Simulation summary

Task: estimate the GGA-PBE result for NiO (R-3m).
Answer: volume 9.2 A^3/atom
In experiments on NiO (Fm-3m), the volume is 9.11 Å³/atom (diffraction).

Task: estimate the MACE-MPA-0 (machine-learned potential) result for NbMoN2 (P63/mmc, hexagonal) (+2.4% uniaxial strain along [0001], other dimensions held).
Answer: E(ε) − E(0) 15.91 meV per atom and applied uniaxial stress (σ > 0 for tension) 19.98 GPa

Q: What does PET-OMAD-S (machine-learned potential) give for GaAl3O6 (R3, rhombohedral) (+1.5% uniaxial strain along [0001])?
A: The volume is 8.9 A^3/atom.

Q: What does EAM (force field) give for CsCl-type iron monoaluminide (+1.6% biaxial strain in the (001) plane, other dimensions held)?
A: The E(ε) − E(0) is 3.382 meV per atom and the mean biaxial stress (tension positive) is 2.359 GPa.

Task: estimate the MACE-MPA-0 (machine-learned potential) result for Zr2CN (P-3m1).
Answer: ΔHf -1.34 eV atom⁻¹

Q: What does r2SCAN meta-GGA give for AuSi2N3 (Cmc21, orthorhombic) (+2.4% biaxial strain in the (100) plane) (remark: doubtful)?
A: The harmonic average of the effective mass of holes over crystal directions is 1.018 m_0.

Q: What does PW91 give for a sheet of MoReSe4 (-1.5% biaxial strain in its plane)?
A: The N(E) within ~0.2 eV of EF is 0.392 states/eV per atom.

Task: estimate the DFT-LDA result for NbW3S3Se5 (Pm) (remark: doubtful: it includes the strain energy of another functional's geometry).
Answer: ΔHf -0.83 eV atom⁻¹

Task: estimate the GGA-PBEsol result for TaMoCN (P3m1, trigonal).
Answer: ΔHf -0.56 eV atom⁻¹

Task: estimate the r2SCAN meta-GGA result for Mg3ZnO4 (Cmmm, orthorhombic).
Answer: ΔE relative to R-3m -2.01 meV per atom

Task: estimate the PBE+D3(BJ) result for Janus SnSSe (P3m1).
Answer: ρ 5.293 g/cc, mean nearest-neighbour (NN) spacing 2.643 angstrom, lattice constant a 3.754 angstrom, lattice parameter c 5.908 angstrom and mean distance d_avg of the 6 nearest atoms from the Sn site 2.657 angstrom

Q: What does MACE-MPA-0 (machine-learned potential) give for YLuAl2O6 (I-42m, tetragonal)?
A: The volume is 10.1 A^3/atom.

Task: estimate the GGA-PBE result for lead(II) zirconate (P4mm, tetragonal) (-0.75% biaxial strain in the (100) plane).
Answer: volume 14.8 A^3/atom
When unstrained PbZrO3 (Pbam) is measured, the volume is 14.25 Å³/atom (300 K, diffraction).

Task: estimate the PBE+U result for GdPrNi12P7 (P-6, hexagonal).
Answer: lattice constant a 9.068 angstrom and lattice parameter c 3.734 angstrom

Q: What does PET-OMat-S (machine-learned potential) give for Ag3CuPd2Sn2 (Amm2, orthorhombic)?
A: The Hill-averaged shear modulus GH is 24.26 GPa, the Hill-averaged Young's modulus is 67.38 GPa, the VRH Poisson's ratio is 0.389, the isotropic aggregate VP is 3.663 km s⁻¹, the S-wave velocity of the polycrystalline material is 1.562 km s⁻¹ and the elastic Debye temperature θD is 202.5 K.

Q: What does HSE06@PBE give for Ga5Al3Se8 (P3m1) (+2% biaxial strain in the (0001) plane)?
A: The theoretical Eg is 1.47 eV.

Q: What does DFT-LDA give for NiClI (R3m, rhombohedral) (at 2 GPa)?
A: The min. optical phonon freq. at Γ (imag. as negative) is 120.3 cm⁻¹.

Task: estimate the GGA-PBE result for MgCoO3 (R-3, rhombohedral).
Answer: incompressibility 168 GPa

Q: What does GFN1-xTB (tight binding) give for MoWS4 (P-6m2, hexagonal) (remark: doubtful: it relaxed to a cell whose proportions differ from the given one's by over 8%)?
A: The min. optical phonon freq. at Γ (imag. as negative) is 22.72 cm⁻¹.

Task: estimate the DFT-LDA result for CuAu-ordered InGaSb2.
Answer: min. optical phonon freq. at Γ (imag. as negative) 44.06 cm⁻¹

Task: estimate the rev-vdW-DF2 result for Pb7GeO8 (Cm, monoclinic) (-2% biaxial strain in the (001) plane).
Answer: distance from germanium to the furthest atom in its first coordination sphere 1.960 angstrom and εzz (z normal to the (001) plane) 1.882 %

Task: estimate the revTPSS result for Na4FeO3 (Cc, monoclinic) (+1% uniaxial strain along [001]).
Answer: total magnetic moment per atom 0.50 Bohr magnetons per atom

Task: estimate the DFT-LDA result for CoFe (P-6m2, hexagonal).
Answer: N(E) within ~0.2 eV of EF 1.702 states/eV per atom, mean Fermi speed 2.598 10⁵ m/s, Hill-averaged shear modulus GH 166.7 GPa, Hill-averaged Young's modulus 428.1 GPa, elastic stiffness coefficient c11 587.3 GPa and elastic stiffness coefficient c12 209.0 GPa

Q: What does HSE06 hybrid DFT give for K2TaBiO6 (Fm-3m)?
A: The theoretical minimum vertical band gap is 2.173 eV.